Simulation summary

| Compound | Symmetry | Case | experimental value | Functional | Remark | Result |
|---|---|---|---|---|---|---|
| CdBe$_3$F$_8$ | C2/m | - | - | PET-MAD-S 1.6 (machine-learned potential) | - | heat of formation -3.0 eV per atom |
| WC-type tantalum(III) nitride | - | - | - | LAK | - | D(E) averaged from about 0.2 eV below to about 0.2 eV above E$_F$ 0.024 states/eV per atom |
| SnPbSi$_6$ | P$\bar{4}$2m | at the lattice parameters of SnGeSi$_6$ | - | PBE | doubtful | single-crystal elastic constant C44 52.00 GPa; ν$_H$ 0.321; aggregate compressional wave velocity V$_P$ 5.627 km/s; aggregate shear-wave velocity V$_S$ 2.889 km/s; θ$_D$ from the mean sound velocity 341.5 K |
| In$_3$SbBi$_2$ | Pmm2 | +2% (001) biaxial strain, out-of-plane dimension fixed | - | PBE+D3 | - | half-trace of the in-plane stress tensor (compression negative) 1.664 GPa |
| ordered Sn$_{0.5}$Ge$_{0.5}$Te | R$\bar{3}$m | biaxially strained by +0.8% in the (0001) plane | - | LDA | - | mean atomic volume 28 Å³ per atom |
| PtNiCu$_2$ | R3m | - | - | PBEsol | - | magnetic moment per atom 0.1 μB/atom |
| CaMnS$_3$ | I4/m | - | - | PBE | - | heat of formation -1.0 eV per atom |
| Sr2CuSbO6 | Fm-3m | uniaxial strain ε = -1% along [001] | - | MACE-MPA-0 (machine-learned potential) | - | ΔE vs. the undeformed cell 0.477 meV atom⁻¹; uniaxial normal stress (compression negative) -1.232 GPa |
| AuO$_2$ (gold dioxide) | R$\bar{3}$m | - | - | r²SCAN+rVV10 | - | D(E) averaged from about 0.2 eV below to about 0.2 eV above E$_F$ 0.730 states/eV per atom; average electron speed at the Fermi level 2.439 10⁵ m/s; relative energy ΔE with respect to Fmmm (form 1) -114.4 meV atom⁻¹ |
| Zr2TiVC4 | Pmmm | - | - | SevenNet-l3i5 (machine-learned potential) | - | heat of formation -0.6 eV per atom |
| BaHgO$_2$ | R$\bar{3}$m | under uniaxial strain of +1.6% in the [1$\bar{1}$00] direction | unstrained BaHgO2 (R-3m): a = 4.099, c = 19.355 Å (powder, diffraction) | PBE | - | length of lattice vector a 4.250 Å; unit-cell edge length c 19.55 Å; density 6.088 g/cm^3; mean nearest-neighbor separation 2.184 Å; shortest Hg nearest-neighbour distance 1.998 Å; maximum distance from Hg to its first-shell neighbors 1.998 Å |
| Nb$_5$N$_6$ | P6$_3$/mcm | +3% (0001) biaxial strain, out-of-plane dimension fixed | - | r2SCAN | - | calculated band gap E$_g$ 0.0 eV |
| CdMn$_2$ZnTe$_4$ | R3m | - | - | SevenNet-l3i5 (machine-learned potential) | - | mean atomic volume 32 Å³ per atom |
| hexagonal lanthanum oxysulphide | - | biaxially strained by +2.4% in the (11$\bar{2}$0) plane | - | PET-OMat-S (machine-learned potential) | - | ΔE vs. the undeformed cell 11.52 meV atom⁻¹; half-trace of the in-plane stress tensor (compression negative) 3.773 GPa |
| SnPbSi | P3m1 | - | - | MS2 | doubtful: it includes the strain energy of another functional's geometry | heat of formation 0.4 eV per atom |
| monoclinic CoGe | C2/m | - | - | r2SCAN | - | D(E) averaged from about 0.2 eV below to about 0.2 eV above E$_F$ 0.488 states/eV per atom |